1. CsRbCr2F8 (Pmmn): PBE+U largest spin moment on one atom 2.900 μB
2. La2FeAlO6 (#148), (0001) biaxial strain, ε = +1.5%: r²SCAN+rVV10 (remark: not the ground state) largest spin moment on one atom 3.944 μB
3. Pb3Fe2Ge4O14 (#150): PBE+U largest spin moment on one atom 4.180 μB
4. BaMnSb2 (#139): DFT (PBEsol) largest spin moment on one atom 3.617 μB; vs experiment: ordered moment = 3.95 μB (for Mn, at 4 K, by neutron diffraction, on a single crystal)
5. BaCoSb (#62): DFT (PBE) largest spin moment on one atom 1.430 μB
6. MnNiB3O7 (Cmme): r2SCAN meta-GGA largest spin moment on one atom 4.630 μB
7. CuCdVF6 (#163): r2SCAN meta-GGA largest spin moment on one atom 2.040 μB
8. CuFeC2O6 (#148), (0001) biaxial strain, ε = -1.5%: WC largest spin moment on one atom 3.859 μB
9. Bi2FeAlO6 (#146), (0001) biaxial strain, ε = +1%: mBJ (remark: not the ground state) largest spin moment on one atom 4.123 μB
10. TaVMo2Se8, freestanding sheet: HSE03 largest spin moment on one atom 1.316 μB
11. Rb4NiCr2O6 (#12): PBE+U largest spin moment on one atom 2.870 μB
12. MnAs2O6 (#162), -0.8% strain applied along the [11-20] axis: DFT (PBE) largest spin moment on one atom 4.519 μB, energy relative to the unstrained cell 0.596 meV/atom, uniaxial stress, positive in tension -2.007 GPa
13. Eu2CrMnSb4 (#44), in the Eu2CrMnBi4 lattice: DFT (PBE) largest spin moment on one atom 6.782 μB
14. LiSrTiH6 (#216): DFT-LDA largest spin moment on one atom 0.718 μB
15. Cu2CoSnS4 (#42): DFT (PBEsol) largest spin moment on one atom 1.814 μB
16. Li6MnNi2O6 (#15): r2SCAN meta-GGA largest spin moment on one atom 4.470 μB
17. ordered MnPS1.5Se1.5 (#8), (001) biaxial strain, ε = -0.5%: DFT-LDA largest spin moment on one atom 4.406 μB, energy relative to the unstrained cell 0.413 meV/atom, mean in-plane stress, positive in tension -0.677 GPa; vs experiment: unstrained MnPS1.5Se1.5 (alloy, layered rhombohedral, MnPSe3 type, R-3): ordered moment = 4.37 μB (for Mn, 15 K, neutron magnetic PDF)
18. KLaMoO4 (#129): HSE06 hybrid DFT largest spin moment on one atom 0.672 μB
19. V2Ni3P2O14 (#2): PBE+U largest spin moment on one atom 1.730 μB
20. La2CoAlO6 (#123): r2SCAN meta-GGA (remark: doubtful) largest spin moment on one atom 0.000 μB
21. Na2Mn2Ge2O7 (#162): PBE+U largest spin moment on one atom 4.610 μB
22. Cd6MnO8 (#225): r2SCAN meta-GGA largest spin moment on one atom 3.000 μB
23. RbCoInF6 (#74): PBE+U largest spin moment on one atom 2.790 μB
24. NaSrCo2F7 (#74): PBE+U largest spin moment on one atom 2.790 μB